1. cubic In [Fm3̄m]: DFT-LDA volume per atom 24.6 Å^3/atom; vs measured: In (I4/mmm): volume 25.49 Å³/atom (diffraction)
2. rhombohedral ordered Cd₀.₂Hg₀.₄Zn₀.₄S [R3m], at 8 GPa: hybrid DFT (HSE06) volume per atom 21.1 Å^3/atom
3. Sc2CuC2 [C2/m]: PET-OMat-S (machine-learned potential) (remark: doubtful: it relaxed to a cell whose proportions differ from the given one's by over 8%) volume per atom 13.5 Å^3/atom
4. tetragonal CrPd₉Au₂ [I4/mmm]: MACE-MPA-0 (machine-learned potential) volume per atom 15.8 Å^3/atom
5. orthorhombic RuIrNi₂Al₄ [Pmm2]: DFT (PBEsol) volume per atom 12.6 Å^3/atom
6. Pd3InSnBi [R3]: DFT (r2SCAN) volume per atom 20.8 Å^3/atom
7. orthorhombic ordered In₀.₅Al₀.₅P₀.₂₅As₀.₇₅ [Cmm2], +3% biaxial strain in the (001) plane: PBEsol+D3(BJ) volume per atom 24.5 Å^3/atom
8. tetragonal Sc₅Co₄In [P4/mmm]: DFT-LDA (remark: doubtful) volume per atom 15.4 Å^3/atom
9. monoclinic ordered Ge₀.₈₇₅Si₀.₁₂₅ [Cm], +1.5% uniaxial strain along [100]: DFT (PBEsol) volume per atom 22.8 Å^3/atom
10. rhombohedral Ga₇P₅Sb₂ [R3m], +0.75% biaxial strain in the (10-10) plane: SevenNet-l3i5 (machine-learned potential) volume per atom 23.4 Å^3/atom
11. Cr₂GaC MAX phase [P6₃/mmc], -1% biaxial strain in the (0001) plane: DFT (PBEsol) volume per atom 10.6 Å^3/atom
12. monoclinic CuBSSe [Cc], +0.8% biaxial strain in the (100) plane: DFT (r2SCAN) volume per atom 15.6 Å^3/atom
13. NpOs2 [Fd-3m]: DFT-LDA volume per atom 16.8 Å^3/atom; vs measured: volume 17.78 Å³/atom (diffraction)
14. tetragonal ordered Ba₂.₅Sr₁.₅CaZn [I4mm], I4mm order with 53% unlike pairs: DFT (r2SCAN) volume per atom 48.3 Å^3/atom
15. hexagonal RbYbSe₂ [P6₃/mmc]: PET-OMat-S (machine-learned potential) volume per atom 30.2 Å^3/atom
16. rhombohedral Au₂In₂C₃ [R3m]: PET-MAD-S 1.6 (machine-learned potential) volume per atom 16.7 Å^3/atom
17. BaRu2Ga5 [Immm], +1% biaxial strain in the (001) plane: DFT (PBEsol) volume per atom 19.5 Å^3/atom
18. VW2S6 [Cm]: r2SCAN+D3(BJ) volume per atom 17.5 Å^3/atom
19. tetragonal Ti₂PdSb₃ [P4̄m2]: r2SCAN-L volume per atom 20.5 Å^3/atom
20. cubic Y₂V₂O₇ [Fd3̄m], at 6 GPa: MACE-MPA-0 (machine-learned potential) volume per atom 11.5 Å^3/atom
21. orthorhombic ordered Ga₀.₈Al₀.₂P₀.₆As₀.₄ [Imm2]: DFT (r2SCAN) volume per atom 21.3 Å^3/atom
22. Zr4PtCu [I422], +1% biaxial strain in the (100) plane: DFT (PBEsol) volume per atom 19.2 Å^3/atom
23. vacancy-ordered double perovskite Cs₂PtBr₆: DFT (PBEsol) volume per atom 33.2 Å^3/atom
24. Zr4Hg [C2/m]: DFT (PBEsol) volume per atom 21.8 Å^3/atom